We ran WC on ZrTiGe₂Si₂ (F222, orthorhombic) ((001) in-plane biaxial strain of +1.5%) and found that its DOS near E_F (about ±0.2 eV) is 0.360 states/eV per atom.
When ordered Ta₀.₅Nb₀.₅Mo (P2/m, monoclinic) is calculated with rSCAN, the DOS near E_F (about ±0.2 eV) is 0.623 states/eV per atom and the average electron speed at the Fermi level is 6.373 10⁵ m/s.
We ran revTPSS on B2 nickel monoaluminide and found that its DOS near E_F (about ±0.2 eV) is 0.411 states/eV per atom and its average electron speed at the Fermi level is 7.202 10⁵ m/s.
We ran DFT (PBEsol) on CuZr (Pm-3m) (+1.5% biaxial strain in the (111) plane) and found that its DOS near E_F (about ±0.2 eV) is 1.372 states/eV per atom, its average electron speed at the Fermi level is 2.998 10⁵ m/s, its strain energy is 4.779 meV/atom and its average in-plane stress (tensile positive) is 2.833 GPa.
When HfTi2NiSi4 (Pm) (-3% biaxial strain in the (010) plane, other dimensions held) is calculated with DFT (PBEsol), the DOS near E_F (about ±0.2 eV) is 0.482 states/eV per atom, the strain energy is 30.96 meV/atom and the average in-plane stress (tensile positive) is -12.17 GPa.
When 1T-titanium(IV) selenide (at a pressure of 3 GPa) is calculated with DFT-LDA, the DOS near E_F (about ±0.2 eV) is 0.341 states/eV per atom and the average electron speed at the Fermi level is 4.062 10⁵ m/s.
In experiments on Rh (Fm-3m), the shear modulus is 150 GPa (298 K), the Young's modulus is 373 GPa (fcc), the C11 is 412.6 GPa (single crystal, 300 K) and the C12 is 194 GPa (single crystal). When Rh (Fm-3m) is calculated with DFT (PBE), the DOS near E_F (about ±0.2 eV) is 1.364 states/eV per atom, the average electron speed at the Fermi level is 5.876 10⁵ m/s, the shear modulus (VRH average) is 155.5 GPa, the Hill-averaged Young's modulus is 388.4 GPa, the elastic constant C11 is 414.0 GPa and the elastic constant C12 is 179.4 GPa.
When Mn2SeTe (P-6m2) (+1.6% biaxial strain in the (0001) plane, other dimensions held) is calculated with rev-vdW-DF2 (remark: doubtful), the DOS near E_F (about ±0.2 eV) is 0.089 states/eV per atom.
In the lab, Ni (Fm-3m) shows an ordered moment of 0.62 μB (for Ni, neutron scattering). We ran DFT (r2SCAN) on Ni (nickel) (Fd-3m, cubic) and found that its DOS near E_F (about ±0.2 eV) is 1.174 states/eV per atom, its spin polarization around the Fermi energy is -73.59 % and its highest spin magnetic moment among all atomic sites is 0.886 Bohr magnetons.
We ran SCAN on Nb₆AlSb (Pm-3, cubic) and found that its DOS near E_F (about ±0.2 eV) is 1.321 states/eV per atom.
When cubic molybdenum monocarbide (Fm-3m, cubic) is calculated with DFT (r2SCAN), the DOS near E_F (about ±0.2 eV) is 0.615 states/eV per atom, the average electron speed at the Fermi level is 6.144 10⁵ m/s, the shear modulus (VRH average) is 171.8 GPa, the Hill-averaged Young's modulus is 442.8 GPa, the elastic constant C11 is 680.3 GPa and the elastic constant C12 is 183.2 GPa.
We ran AM05 on NaCrN₂ (I-42d, tetragonal) ((001) in-plane biaxial strain of +1.6%) and found that its DOS near E_F (about ±0.2 eV) is 0.461 states/eV per atom, its spin polarization around the Fermi energy is 24.51 % and its highest spin magnetic moment among all atomic sites is 0.905 Bohr magnetons.
When Ga2AsSb (P3m1) (on the lattice of In2AsSb) is calculated with PBE+D4 (remark: doubtful), the DOS near E_F (about ±0.2 eV) is 0.070 states/eV per atom.
We ran TPSS on Cu₂TlS₂ (I4/mmm, tetragonal) and found that its DOS near E_F (about ±0.2 eV) is 0.577 states/eV per atom.
When Ti₂NiZn (P4/mmm, tetragonal) (lattice parameters set to Mn₂NiZn values) is calculated with DFT (r2SCAN), the DOS near E_F (about ±0.2 eV) is 1.025 states/eV per atom and the average electron speed at the Fermi level is 2.434 10⁵ m/s.
When Sb₂V₂P₃Cl₃ (Pmm2, orthorhombic) (at a pressure of 2 GPa) is calculated with DFT (r2SCAN), the DOS near E_F (about ±0.2 eV) is 0.463 states/eV per atom, the spin polarization around the Fermi energy is 57.35 % and the highest spin magnetic moment among all atomic sites is 1.964 Bohr magnetons.
As measured, MgCu2 (Fd-3m) at ambient pressure has a melting point of 1070 K. When MgCu₂ Laves phase (at a pressure of 5 GPa) is calculated with DFT (PBEsol), the DOS near E_F (about ±0.2 eV) is 0.408 states/eV per atom and the temperature of fusion (T_fus) is 1303 K.
We ran DFT (r2SCAN) on Hf₂P (P-62m, hexagonal) ((0001) in-plane biaxial strain of -3%) (remark: doubtful) and found that its DOS near E_F (about ±0.2 eV) is 0.427 states/eV per atom.
When LiIn3 (Pm-3m) is calculated with DFT (PBE) (remark: doubtful), the DOS near E_F (about ±0.2 eV) is 0.414 states/eV per atom and the average electron speed at the Fermi level is 11.20 10⁵ m/s.
When TaWMoRu (F-43m, cubic) is calculated with PW91, the DOS near E_F (about ±0.2 eV) is 0.771 states/eV per atom and the average electron speed at the Fermi level is 3.981 10⁵ m/s.
We ran DFT (PBE) on Ta₂WCN₂ (Amm2, orthorhombic) ([010] axis strained uniaxially by +1.5%) and found that its DOS near E_F (about ±0.2 eV) is 0.147 states/eV per atom, its strain energy is 3.316 meV/atom and its uniaxial stress σ (positive in tension) is 6.190 GPa.
When NbWSe2Te2 (P-6m2) is calculated with DFT-LDA, the DOS near E_F (about ±0.2 eV) is 0.554 states/eV per atom.
When α-MgPd₃ (I4/mmm, tetragonal) is calculated with WC, the DOS near E_F (about ±0.2 eV) is 0.901 states/eV per atom.
We ran DFT (PBE) on FePtPdNi (Pmmm, orthorhombic) ([001] axis strained uniaxially by -1%) and found that its DOS near E_F (about ±0.2 eV) is 0.843 states/eV per atom, its average electron speed at the Fermi level is 3.035 10⁵ m/s, its spin polarization around the Fermi energy is -57.04 %, its highest spin magnetic moment among all atomic sites is 3.150 Bohr magnetons, its strain energy is 0.734 meV/atom and its uniaxial stress σ (positive in tension) is -1.644 GPa.